Computed values

compound, symmetry, system, theory, remark, result, experiment
CsCl-type TlBr, Pm-3m, -, HSE06 hybrid DFT, -, a 4.034 Å; density 7.190 g/cm^3; average nearest-neighbour interatomic distance 3.494 Å, "a = 3.978 Å (cubic), density = 7.557 g/cm³ (cubic, 290.3 K)"
CSe2, Cmce, -, HSE06+D3, -, a 6.991 Å; unit-cell parameter b 5.970 Å; length of lattice vector c 9.473 Å; density 2.855 g/cm^3; average nearest-neighbour interatomic distance 1.688 Å, -
LaYAl₂O₆, Imm2, at 3 GPa, r2SCAN meta-GGA, -, a 5.271 Å; unit-cell parameter b 7.441 Å; length of lattice vector c 5.296 Å; density 6.039 g/cm^3; average nearest-neighbour interatomic distance 1.974 Å; shortest La–neighbor distance in the first coordination shell 2.358 Å, -
La₂ZrO₂, I4/mmm, -, DFT (PBEsol), -, a 3.919 Å; length of lattice vector c 15.71 Å; density 5.522 g/cm^3; average nearest-neighbour interatomic distance 2.634 Å, -
chalcopyrite AgInS₂, -, -, HSE06 hybrid DFT, -, a 5.913 Å; length of lattice vector c 11.35 Å; density 4.799 g/cm^3; average nearest-neighbour interatomic distance 2.502 Å; shortest S–neighbor distance in the first coordination shell 2.475 Å; first-shell S bond distance (max.) 2.580 Å, "a = 5.836, c = 11.179 Å (chalcopyrite), density = 4.97 g/cm³ (chalcopyrite)"
Hf₄ZrS₉Se, P3m1, -, HSE06+D3, -, a 3.637 Å; length of lattice vector c 30.30 Å; density 5.610 g/cm^3; average nearest-neighbour interatomic distance 2.546 Å, -
BiNbO₄, C2/c, -, HSE06 hybrid DFT, -, a 7.141 Å; unit-cell parameter b 11.23 Å; length of lattice vector c 5.082 Å; density 7.748 g/cm^3; average nearest-neighbour interatomic distance 1.966 Å; conventional unit cell angle β 129.7 degrees, BiNbO4 (phase not stated): density = 7.297 g/cm³ (from XRD lattice parameters)
BaCu₂O₃, Cmmm, -, r2SCAN meta-GGA, -, a 3.981 Å; unit-cell parameter b 11.59 Å; length of lattice vector c 3.888 Å; density 5.786 g/cm^3; average nearest-neighbour interatomic distance 2.032 Å; shortest Ba–neighbor distance in the first coordination shell 2.782 Å, -
Sn₃Ge₂Si₇, Cm, -, r2SCAN meta-GGA, -, a 13.42 Å; unit-cell parameter b 4.046 Å; length of lattice vector c 11.56 Å; density 4.073 g/cm^3; average nearest-neighbour interatomic distance 2.432 Å; conventional unit cell angle β 115.0 degrees, -
ScRuZn₅, P4/mmm, (001) in-plane biaxial strain of -2.4%, r2SCAN meta-GGA, -, a 4.235 Å; length of lattice vector c 6.385 Å; density 6.858 g/cm^3; average nearest-neighbour interatomic distance 2.592 Å; shortest Sc–neighbor distance in the first coordination shell 2.819 Å; first-shell Sc bond distance (max.) 3.192 Å, -
Mg4S2SeTe, P3m1, +2% biaxial strain in the (0001) plane, DFT (PBEsol), -, a 4.290 Å; length of lattice vector c 13.16 Å; density 2.912 g/cm^3; average nearest-neighbour interatomic distance 2.522 Å; shortest Mg–neighbor distance in the first coordination shell 2.438 Å; first-shell Mg bond distance (max.) 2.822 Å, -
RbKS, Pnma, -, r2SCAN meta-GGA, -, a 8.246 Å; unit-cell parameter b 5.004 Å; length of lattice vector c 9.464 Å; density 2.664 g/cm^3; average nearest-neighbour interatomic distance 3.216 Å, -
Sn2CrTe2F2, P-4m2, -, r2SCAN meta-GGA, not the ground state, a 4.063 Å; length of lattice vector c 9.869 Å; density 5.939 g/cm^3; average nearest-neighbour interatomic distance 2.603 Å; shortest Sn–neighbor distance in the first coordination shell 2.506 Å; first-shell Sn bond distance (max.) 2.506 Å, -
Ta2Ir5Mn, Amm2, -, r2SCAN meta-GGA, -, a 4.461 Å; unit-cell parameter b 5.596 Å; length of lattice vector c 9.537 Å; density 19.22 g/cm^3; average nearest-neighbour interatomic distance 2.708 Å, -
W₂Mo₂SeTe₇, P3m1, -, rev-vdW-DF2, -, a 3.506 Å; length of lattice vector c 27.92 Å; density 8.557 g/cm^3; average nearest-neighbour interatomic distance 2.705 Å, -
Ir₅Au, Cmmm, (100) in-plane biaxial strain of +1%, r2SCAN meta-GGA, -, a 3.851 Å; unit-cell parameter b 11.90 Å; length of lattice vector c 3.919 Å; density 21.42 g/cm^3; average nearest-neighbour interatomic distance 2.691 Å; shortest Au–neighbor distance in the first coordination shell 2.747 Å, -
Ni₃Al₅, C2/m, (001) in-plane biaxial strain of -3%, r2SCAN meta-GGA, -, a 10.21 Å; unit-cell parameter b 2.724 Å; length of lattice vector c 8.869 Å; density 5.136 g/cm^3; average nearest-neighbour interatomic distance 2.432 Å; shortest Ni–neighbor distance in the first coordination shell 2.411 Å, -
C₅₀H₅₆F₄N₄S₂, P1̄, -, rVV10, -, a 6.978 Å; unit-cell parameter b 7.892 Å; length of lattice vector c 20.28 Å; density 1.346 g/cm^3; average nearest-neighbour interatomic distance 1.165 Å, "a = 7.096, b = 8.053, c = 21.148 Å (on the paper's own axes)"
SrMg₃PbN₄, Cm, +3% uniaxial deformation along [001], r2SCAN meta-GGA, -, a 12.56 Å; unit-cell parameter b 3.494 Å; length of lattice vector c 8.860 Å; density 5.241 g/cm^3; average nearest-neighbour interatomic distance 2.153 Å; shortest N–neighbor distance in the first coordination shell 2.038 Å, -
Mn₂AgAl₃, P4/mmm, -, DFT (PBEsol), -, a 2.775 Å; length of lattice vector c 10.70 Å; density 6.023 g/cm^3; average nearest-neighbour interatomic distance 2.587 Å; shortest Mn–neighbor distance in the first coordination shell 2.545 Å; first-shell Mn bond distance (max.) 2.775 Å, -
NaNCO, R3m, -, DFT (PBEsol), -, a 3.608 Å; length of lattice vector c 15.10 Å; density 1.902 g/cm^3; average nearest-neighbour interatomic distance 1.511 Å, "a = 3.576, c = 15.1 Å, density = 1.937 g/cm³ (F5_1 type)"
HfZrI4Cl2, C2, -1% biaxial strain in the (001) plane, r²SCAN+D3(BJ), -, a 7.211 Å; unit-cell parameter b 12.27 Å; length of lattice vector c 6.294 Å; density 5.057 g/cm^3; average nearest-neighbour interatomic distance 2.704 Å; shortest Hf–neighbor distance in the first coordination shell 2.514 Å, -
K₂TlPO₄, Imm2, (001) in-plane biaxial strain of -1.5%, HSE06 hybrid DFT, -, a 5.629 Å; unit-cell parameter b 8.062 Å; length of lattice vector c 6.117 Å; density 4.517 g/cm^3; average nearest-neighbour interatomic distance 1.930 Å; shortest O–neighbor distance in the first coordination shell 1.535 Å, -
Ag₂CdZn₃Ga₂S₈, P1, at 6 GPa, HSE06 hybrid DFT, -, a 6.298 Å; unit-cell parameter b 6.532 Å; length of lattice vector c 7.759 Å; density 4.787 g/cm^3; average nearest-neighbour interatomic distance 2.292 Å; shortest Ag–neighbor distance in the first coordination shell 2.452 Å, -
Ag₂AsOF₅, Imm2, -, HSE06 hybrid DFT, doubtful: two programs disagree under PBEsol, a 6.350 Å; length of lattice vector c 6.478 Å, -
Mn₃B₄, Immm, (010) in-plane biaxial strain of -1%, DFT (PBEsol), -, a 2.888 Å; unit-cell parameter b 2.954 Å; length of lattice vector c 12.50 Å; density 6.478 g/cm^3; average nearest-neighbour interatomic distance 1.895 Å; shortest B–neighbor distance in the first coordination shell 1.691 Å, "Mn3B4 (Immm): a = 2.96, b = 3.032, c = 12.86 Å (diffraction, on the paper's own axes); unstrained Mn3B4 (Immm): density = 5.983 g/cm³ (X-ray)"
Na2Ga2SeTe3, Fmm2, -2.4% biaxial strain in the (010) plane, DFT (PBEsol), -, a 6.493 Å; unit-cell parameter b 11.53 Å; length of lattice vector c 10.94 Å; density 5.246 g/cm^3; average nearest-neighbour interatomic distance 2.713 Å; shortest Ga–neighbor distance in the first coordination shell 2.433 Å, -
TiFe₆Ge₄Si₂, P6/mmm, +1.5% uniaxial deformation along [11̄00], DFT (PBEsol), doubtful, a 4.929 Å; length of lattice vector c 7.766 Å; density 7.485 g/cm^3; average nearest-neighbour interatomic distance 2.415 Å; shortest Si–neighbor distance in the first coordination shell 2.350 Å; first-shell Si bond distance (max.) 2.359 Å, -
MoW₂Se₃Te₃, P3m1, at 4 GPa, r²SCAN+rVV10, -, a 3.380 Å; length of lattice vector c 19.64 Å; density 9.258 g/cm^3; average nearest-neighbour interatomic distance 2.614 Å; shortest Te–neighbor distance in the first coordination shell 2.704 Å; first-shell Te bond distance (max.) 2.734 Å, -
Ba₂BiSbO₆, R3̄, (0001) in-plane biaxial strain of -1%, HSE06 hybrid DFT, -, a 6.007 Å; length of lattice vector c 14.86 Å; density 7.527 g/cm^3; average nearest-neighbour interatomic distance 2.172 Å; shortest Ba–neighbor distance in the first coordination shell 2.734 Å; first-shell Ba bond distance (max.) 2.734 Å, "unstrained Ba2BiSbO6 (R-3): a = 6.059, c = 14.781 Å (diffraction)"
Cu₂SnTe₃, Imm2, at 3 GPa, r2SCAN meta-GGA, -, a 4.288 Å; unit-cell parameter b 12.77 Å; length of lattice vector c 5.973 Å; density 6.383 g/cm^3; average nearest-neighbour interatomic distance 2.563 Å; shortest Cu–neighbor distance in the first coordination shell 2.524 Å, "Cu2SnTe3 (Imm2): a = 4.274, b = 12.833 Å (powder XRD, on the paper's own axes); Cu2SnTe3 (tetragonal) at ambient pressure: density = 6.27 g/cm³ (calculated from X-ray cell)"
MgTi₂C, R3̄m, -, r2SCAN meta-GGA, -, a 3.090 Å; length of lattice vector c 22.28 Å; density 3.569 g/cm^3; average nearest-neighbour interatomic distance 2.355 Å, -